First-principles data

With PBEsol, we obtain for rhombohedral YInSTe in R3m (remark: doubtful: two programs disagree under PBEsol) a lattice thermal conductivity (κ_xx + κ_yy + κ_zz)/3 at room temperature of 1.159 W/m·K, a κ_ph(300 K) perpendicular to the c axis of 1.295 W/m·K and an average lattice thermal conductivity of the isotopically pure crystal at room temperature of 1.163 W/m·K.
Calculations on antiperovskite Na₃OI with PET-MAD-S 1.6 (machine-learned potential) yield a lattice thermal conductivity (κ_xx + κ_yy + κ_zz)/3 at room temperature of 1.966 W/m·K and an average lattice thermal conductivity of the isotopically pure crystal at room temperature of 1.966 W/m·K.
With PET-OMat-S (machine-learned potential), we obtain for tetragonal Zn₂GeO₄ in I4̄2d a lattice thermal conductivity (κ_xx + κ_yy + κ_zz)/3 at room temperature of 9.154 W/m·K, a κ_ph(300 K) perpendicular to the c axis of 8.839 W/m·K, a c-axis lattice thermal conductivity at room temperature of 9.783 W/m·K and an average lattice thermal conductivity of the isotopically pure crystal at room temperature of 9.369 W/m·K.
As measured, Si (Ia-3) has a thermal conductivity of 20 W/(m K) (polycrystal, 300 K, measured total). Calculations on cubic Si in Ia3̄ with r2SCAN (remark: doubtful: two programs disagree under PBEsol; metallic, and in good metals electrons carry most of the heat; the lattice part leaves out scattering by electrons, so may be too high) yield a lattice thermal conductivity (κ_xx + κ_yy + κ_zz)/3 at room temperature of 35.52 W/m·K and an average lattice thermal conductivity of the isotopically pure crystal at room temperature of 36.70 W/m·K.
Calculations on orthorhombic MgZnO₂ in Pmmn (pressurized to 12 GPa) with r2SCAN yield a lattice thermal conductivity (κ_xx + κ_yy + κ_zz)/3 at room temperature of 21.74 W/m·K and an average lattice thermal conductivity of the isotopically pure crystal at room temperature of 22.31 W/m·K.
In experiments on ZnS (F-43m), the thermal conductivity is 27 W/(m K) (m-ZnS grade). In experiments on ZnS (phase not stated), the thermal conductivity is 27 W/(m K) (grade ZnS(m)). In experiments on ZnS (wurtzite, P63mc), the thermal conductivity is 27 W/(m K) (in the basal plane). With r2SCAN, we obtain for 4H-ZnS in P6₃mc a lattice thermal conductivity (κ_xx + κ_yy + κ_zz)/3 at room temperature of 30.05 W/m·K, a κ_ph(300 K) perpendicular to the c axis of 30.15 W/m·K, a c-axis lattice thermal conductivity at room temperature of 29.85 W/m·K and an average lattice thermal conductivity of the isotopically pure crystal at room temperature of 33.08 W/m·K.
Calculations on orthorhombic HfTiGe₂O₈ in Cmmm with PET-MAD-S 1.6 (machine-learned potential) yield a lattice thermal conductivity (κ_xx + κ_yy + κ_zz)/3 at room temperature of 14.33 W/m·K and an average lattice thermal conductivity of the isotopically pure crystal at room temperature of 14.49 W/m·K.
With PBEsol, we obtain for tetragonal MgHg₄Te₅ in I4̄m2 (remark: doubtful) a lattice thermal conductivity (κ_xx + κ_yy + κ_zz)/3 at room temperature of 1.126 W/m·K, a κ_ph(300 K) perpendicular to the c axis of 1.258 W/m·K and an average lattice thermal conductivity of the isotopically pure crystal at room temperature of 1.130 W/m·K.
Calculations on orthorhombic Ga₂Al₂PAs₃ in Amm2 with PET-OMat-S (machine-learned potential) yield a lattice thermal conductivity (κ_xx + κ_yy + κ_zz)/3 at room temperature of 27.10 W/m·K and an average lattice thermal conductivity of the isotopically pure crystal at room temperature of 27.58 W/m·K.
Calculations on hexagonal SiSn in P6̄m2 (+2% (0001) biaxial strain) with PET-OMAD-S (machine-learned potential) yield a lattice thermal conductivity (κ_xx + κ_yy + κ_zz)/3 at room temperature of 32.35 W/m·K, a κ_ph(300 K) perpendicular to the c axis of 33.95 W/m·K, a c-axis lattice thermal conductivity at room temperature of 29.15 W/m·K and an average lattice thermal conductivity of the isotopically pure crystal at room temperature of 37.64 W/m·K.
With PET-OMAD-S (machine-learned potential), we obtain for cubic Ba₂SrSeO₆ in Fm3̄m a lattice thermal conductivity (κ_xx + κ_yy + κ_zz)/3 at room temperature of 2.726 W/m·K and an average lattice thermal conductivity of the isotopically pure crystal at room temperature of 2.750 W/m·K.
Calculations on Mg3BN3 in P4/mmm (-1.2% uniaxial strain along [001]) with PET-OMat-S (machine-learned potential) yield a lattice thermal conductivity (κ_xx + κ_yy + κ_zz)/3 at room temperature of 12.92 W/m·K, a κ_ph(300 K) perpendicular to the c axis of 15.74 W/m·K, a c-axis lattice thermal conductivity at room temperature of 7.265 W/m·K and an average lattice thermal conductivity of the isotopically pure crystal at room temperature of 13.28 W/m·K.
Calculations on cubic GeSi₅N₈ in F4̄3m with PET-OMAD-S (machine-learned potential) yield a lattice thermal conductivity (κ_xx + κ_yy + κ_zz)/3 at room temperature of 80.12 W/m·K and an average lattice thermal conductivity of the isotopically pure crystal at room temperature of 86.18 W/m·K.
Measurements on HfSiO4 (I41/amd) find a thermal conductivity of 13.3 W/(m K) (polycrystal, 97.6% dense, 303 K, laser flash and hot disk) and a thermal conductivity of 11 W/(m K) (polycrystal, 295 K). With r2SCAN, we obtain for tetragonal HfSiO₄ in P4̄2₁m (remark: doubtful: two programs disagree under PBEsol) a lattice thermal conductivity (κ_xx + κ_yy + κ_zz)/3 at room temperature of 5.758 W/m·K, a κ_ph(300 K) perpendicular to the c axis of 5.824 W/m·K, a c-axis lattice thermal conductivity at room temperature of 5.625 W/m·K and an average lattice thermal conductivity of the isotopically pure crystal at room temperature of 5.771 W/m·K.
As measured, unstrained BN (cubic, F-43m) has a thermal conductivity of 6 W/(cm K) (polycrystal). As measured, unstrained BN (h-BN, P63/mmc) has a thermal conductivity of 602 W/(m K) (in the basal plane, 298 K, trilayer, uncertainty 247). As measured, unstrained BN (hexagonal (α-BN), P63/mmc) has a thermal conductivity of 2.9 W/(m K) (along c). With rev-vdW-DF2, we obtain for r-BN (+1.5% uniaxial deformation along [112̄0]) (remark: doubtful) a lattice thermal conductivity (κ_xx + κ_yy + κ_zz)/3 at room temperature of 292.0 W/m·K, a κ_ph(300 K) perpendicular to the c axis of 433.3 W/m·K, a c-axis lattice thermal conductivity at room temperature of 9.385 W/m·K and an average lattice thermal conductivity of the isotopically pure crystal at room temperature of 340.1 W/m·K.
With PET-OMAD-S+D3(BJ) (machine-learned potential), we obtain for LiNbO3-type ZnSnO3 in R3c a lattice thermal conductivity (κ_xx + κ_yy + κ_zz)/3 at room temperature of 7.299 W/m·K, a κ_ph(300 K) perpendicular to the c axis of 7.093 W/m·K, a c-axis lattice thermal conductivity at room temperature of 7.710 W/m·K and an average lattice thermal conductivity of the isotopically pure crystal at room temperature of 7.394 W/m·K.
Calculations on LuNbO4 in P2/c with PET-OMAD-S (machine-learned potential) yield a lattice thermal conductivity (κ_xx + κ_yy + κ_zz)/3 at room temperature of 2.587 W/m·K and an average lattice thermal conductivity of the isotopically pure crystal at room temperature of 2.587 W/m·K.
With PET-OMat-S (machine-learned potential), we obtain for trigonal BaMgO₂ in P3₁21 a lattice thermal conductivity (κ_xx + κ_yy + κ_zz)/3 at room temperature of 2.824 W/m·K, a κ_ph(300 K) perpendicular to the c axis of 2.695 W/m·K, a c-axis lattice thermal conductivity at room temperature of 3.083 W/m·K and an average lattice thermal conductivity of the isotopically pure crystal at room temperature of 2.837 W/m·K.
Experimentally, CuAlO2 (delafossite, R-3m) has a thermal conductivity of 3.5 W/(m K) (298 K) and a thermal conductivity of 3.5 W/(m K) (298 K, bulk material). With r2SCAN, we obtain for 2H-CuAlO₂ a lattice thermal conductivity (κ_xx + κ_yy + κ_zz)/3 at room temperature of 64.69 W/m·K, a κ_ph(300 K) perpendicular to the c axis of 57.02 W/m·K, a c-axis lattice thermal conductivity at room temperature of 80.06 W/m·K and an average lattice thermal conductivity of the isotopically pure crystal at room temperature of 65.68 W/m·K.
With PET-OMAD-S+D3(BJ) (machine-learned potential), we obtain for trigonal Cd₃ZnS₃Se in P3m1 a lattice thermal conductivity (κ_xx + κ_yy + κ_zz)/3 at room temperature of 3.575 W/m·K, a κ_ph(300 K) perpendicular to the c axis of 3.840 W/m·K, a c-axis lattice thermal conductivity at room temperature of 3.045 W/m·K and an average lattice thermal conductivity of the isotopically pure crystal at room temperature of 3.648 W/m·K.
Experimentally, BAs (cubic, F-43m) at ambient pressure has a thermal conductivity of 1300 W/(m K). Experimentally, BAs (zincblende, F-43m) at ambient pressure has a thermal conductivity of 1260 W/(m K) (single crystal, 298 K, isotopically pure 10B, highest of many spots, time-domain thermoreflectance) and a thermal conductivity of 1180 W/(m K) (single crystal, 298 K, isotopically pure 11B, highest of many spots, time-domain thermoreflectance). With PET-OMAD-S+D3(BJ) (machine-learned potential), we obtain for w-BAs (pressurized to 8 GPa) a lattice thermal conductivity (κ_xx + κ_yy + κ_zz)/3 at room temperature of 584.5 W/m·K, a κ_ph(300 K) perpendicular to the c axis of 596.5 W/m·K, a c-axis lattice thermal conductivity at room temperature of 560.4 W/m·K and an average lattice thermal conductivity of the isotopically pure crystal at room temperature of 622.2 W/m·K.
Experiment gives InSb (F-43m) a thermal conductivity of 0.18 W/(cm K) (300 K). Calculations on zinc-blende InSb in F-43m with PET-OMAD-S+D3(BJ) (machine-learned potential) yield a lattice thermal conductivity (κ_xx + κ_yy + κ_zz)/3 at room temperature of 13.71 W/m·K and an average lattice thermal conductivity of the isotopically pure crystal at room temperature of 13.80 W/m·K.
Calculations on orthorhombic SiSSe in Cmmm (pressurized to 8 GPa) with PET-MAD-S 1.6+D3(BJ) (machine-learned potential) yield a lattice thermal conductivity (κ_xx + κ_yy + κ_zz)/3 at room temperature of 15.91 W/m·K and an average lattice thermal conductivity of the isotopically pure crystal at room temperature of 17.15 W/m·K.
With PET-OMat-S (machine-learned potential), we obtain for trigonal ZnCd₅Se₆ in P31m a lattice thermal conductivity (κ_xx + κ_yy + κ_zz)/3 at room temperature of 4.946 W/m·K, a κ_ph(300 K) perpendicular to the c axis of 4.796 W/m·K, a c-axis lattice thermal conductivity at room temperature of 5.246 W/m·K and an average lattice thermal conductivity of the isotopically pure crystal at room temperature of 5.001 W/m·K.
Experimentally, GaSb (F-43m) has a thermal conductivity of 0.35 W/(cm K) (cubic, 298 K). With r2SCAN, we obtain for GaSb a lattice thermal conductivity (κ_xx + κ_yy + κ_zz)/3 at room temperature of 39.59 W/m·K and an average lattice thermal conductivity of the isotopically pure crystal at room temperature of 40.67 W/m·K.
With PBEsol, we obtain for cubic BaTe in Pm3̄m (pressurized to 3 GPa) a lattice thermal conductivity (κ_xx + κ_yy + κ_zz)/3 at room temperature of 3.330 W/m·K and an average lattice thermal conductivity of the isotopically pure crystal at room temperature of 3.364 W/m·K.
In the lab, InN (P63mc) shows a thermal conductivity of 120 W/(m K). In the lab, InN (wurtzite, P63mc) shows a thermal conductivity of 1 W/(cm K) (300 K). Calculations on InN in R3m with PET-OMAD-S (machine-learned potential) yield a lattice thermal conductivity (κ_xx + κ_yy + κ_zz)/3 at room temperature of 72.17 W/m·K, a κ_ph(300 K) perpendicular to the c axis of 77.45 W/m·K and an average lattice thermal conductivity of the isotopically pure crystal at room temperature of 72.85 W/m·K.
Calculations on rhombohedral MgZrN₂ in R3̄m (-1% (0001) biaxial strain) with PET-OMat-S (machine-learned potential) yield a lattice thermal conductivity (κ_xx + κ_yy + κ_zz)/3 at room temperature of 16.50 W/m·K, a κ_ph(300 K) perpendicular to the c axis of 19.19 W/m·K, a c-axis lattice thermal conductivity at room temperature of 11.13 W/m·K and an average lattice thermal conductivity of the isotopically pure crystal at room temperature of 17.09 W/m·K.
With r2SCAN, we obtain for KNa2BN2 in I4/mmm a lattice thermal conductivity (κ_xx + κ_yy + κ_zz)/3 at room temperature of 3.299 W/m·K, a κ_ph(300 K) perpendicular to the c axis of 3.600 W/m·K, a c-axis lattice thermal conductivity at room temperature of 2.695 W/m·K and an average lattice thermal conductivity of the isotopically pure crystal at room temperature of 3.302 W/m·K.
Calculations on trigonal TiSi₂C₃ in P3m1 (+0.5% (101̄0) biaxial strain) with PET-OMAD-S+D3(BJ) (machine-learned potential) yield a lattice thermal conductivity (κ_xx + κ_yy + κ_zz)/3 at room temperature of 118.5 W/m·K, a κ_ph(300 K) perpendicular to the c axis of 149.7 W/m·K, a c-axis lattice thermal conductivity at room temperature of 56.15 W/m·K and an average lattice thermal conductivity of the isotopically pure crystal at room temperature of 133.1 W/m·K.
With PBEsol, we obtain for wurtzite MgTe in P63mc a lattice thermal conductivity (κ_xx + κ_yy + κ_zz)/3 at room temperature of 8.574 W/m·K, a κ_ph(300 K) perpendicular to the c axis of 8.214 W/m·K, a c-axis lattice thermal conductivity at room temperature of 9.294 W/m·K and an average lattice thermal conductivity of the isotopically pure crystal at room temperature of 8.818 W/m·K.
Calculations on orthorhombic TiSn₃O₈ in C222 with r2SCAN yield a lattice thermal conductivity (κ_xx + κ_yy + κ_zz)/3 at room temperature of 15.57 W/m·K and an average lattice thermal conductivity of the isotopically pure crystal at room temperature of 15.82 W/m·K.